Simulation summary

Task: estimate the DFT (PBEsol) result for Hf3TiSn8 in P422.
Answer: bulk modulus B 41 GPa

Q: What does r²SCAN+D3(BJ) give for NS2O in P-1 (at 6 GPa) (remark: without LO-TO splitting)?
A: The highest optical phonon frequency at Γ is 1191 cm^-1.

Task: estimate the SevenNet-0 (machine-learned potential) result for Sc₃AlSi₂ (scandium aluminum silicide) in Immm, No. 71 (shear strain of +3.38% between the [100] and [010] directions).
Answer: lowest optical phonon frequency at Γ (imaginary shown as negative) 106.0 cm^-1

Task: estimate the revTPSS result for Ag2 Cd1 S2 Se2 Ti1 in Fmm2, No. 42.
Answer: theoretical minimum direct band gap 1.038 eV

Q: What does PBEsol+SOC give for CdCoCu₄O₆ (cadmium cobalt copper oxide) in Pmm2, No. 25 (remark: not the ground state)?
A: The DOS within ~0.4 eV of EF is 0.497 states/eV per atom, the maximum local spin moment is 2.407 μ_B and the magnitude of the largest atomic orbital magnetic moment is 0.153 μ_B.

Task: estimate the BEEF-vdW result for Br2 Fr2 I3 P1 in Cm, No. 8 (remark: doubtful).
Answer: me* 0.72 m_0

Q: What does DFT (PBEsol) give for As4 Cs1 H4 Rb3 in P1, No. 1 (remark: doubtful: it relaxed to a cell whose proportions differ from the given one's by over 8%)?
A: The average high-frequency dielectric constant is 5.401 and the static refractive index n(0) averaged over directions is 2.324.

Q: What does DFT (r2SCAN) give for Rb₂YScS₄ (rubidium yttrium scandium sulfide) in P3̄m1, No. 164 (remark: without LO-TO splitting)?
A: The highest optical phonon frequency at Γ is 343 cm^-1.

Task: estimate the DFT (r2SCAN) result for the Zr-Pd-Au compound Zr₄PdAu in I422, No. 97.
Answer: DOS within ~0.2 eV of EF 0.925 states/eV per atom

Task: estimate the r²SCAN+D3(BJ) result for Ca₂AlBiO₆ (calcium aluminum bismuth oxide) in I4/m, No. 87.
Answer: theoretical minimum direct band gap 2.104 eV

Task: estimate the hybrid DFT (HSE06) result for LaRhF6 in R-3 (on the lattice of YRhF6).
Answer: theoretical band gap 4.6 eV

Task: estimate the hybrid DFT (HSE06) result for CdSc2O4 in P-42m (remark: without LO-TO splitting).
Answer: highest optical phonon frequency at Γ 664 cm^-1

Task: estimate the DFT (PBEsol) result for Cs₃TlF₄ (cesium thallium fluoride) in R3m, No. 160.
Answer: lowest optical phonon frequency at Γ (imaginary shown as negative) 35.59 cm^-1, average high-frequency dielectric constant 2.720, static refractive index n(0) averaged over directions 1.649 and birefringence (ne − no) 0.011

Task: estimate the PET-MAD-S 1.6 (machine-learned potential) result for the Ta-Pt compound TaPt₂ in Cmcm, No. 63 (shear strain of +3% between the [001] and [100] directions).
Answer: lowest optical phonon frequency at Γ (imaginary shown as negative) 59.16 cm^-1

Task: estimate the DFT (r2SCAN) result for NiAlH₆ (nickel aluminum hydride) in R3̄, No. 148.
Answer: formation energy 0.1 eV atom⁻¹

When SrAg5 (P6/mmm) is measured, the volume is 21.29 Å³/atom (diffraction).
Q: What does DFT (r2SCAN) give for the Sr-Ag compound SrAg₅ in P6/mmm, No. 191?
A: The cell volume per atom is 22 Å³ per atom.

Measurements on unstrained BaSiO3 (orthorhombic, P212121) find a density of 4.399 g/cm³ (298 K).
Task: estimate the DFT (r2SCAN) result for 9R-barium metasilicate (-1.2% (112̄0) biaxial strain).
Answer: c 19.73 Å, mass per unit volume 6.091 g/cc, mean nearest-neighbor separation 1.994 Å, shortest bond length from Si to its first coordination sphere 1.780 Å, maximum first-shell Si–neighbour separation r_max 1.854 Å and strain perpendicular to the (112̄0) plane 0.652 %

Task: estimate the HSE06+D3(BJ) result for HfSn2S5Se in P3m1.
Answer: cell volume per atom 22 Å³ per atom

Task: estimate the DFT (r2SCAN) result for F4 La2 S2 Sr1 in I4/mmm, No. 139.
Answer: cell volume per atom 18 Å³ per atom

Q: What does PET-MAD-S 1.6 (machine-learned potential) give for Zr3N2 in R-3m (-2.4% uniaxial strain along [1-100])?
A: The lowest optical phonon frequency at Γ (imaginary shown as negative) is 99.42 cm^-1.

Task: estimate the DFT (PBEsol) result for RhPt3 in P4/mmm.
Answer: bulk modulus B 291 GPa

Q: What does DFT (r2SCAN) give for V2Cr3 in I4/mmm (+1% biaxial strain in the (110) plane)?
A: The strain perpendicular to the (110) plane is -1.064 %.

Q: What does r²SCAN+SOC give for Ba2CaScSb2 in P-4m2?
A: The formation energy is -0.9 eV atom⁻¹.

Task: estimate the hybrid DFT (HSE06) result for strontium thioaluminate in I422, No. 97.
Answer: theoretical band gap 5.0 eV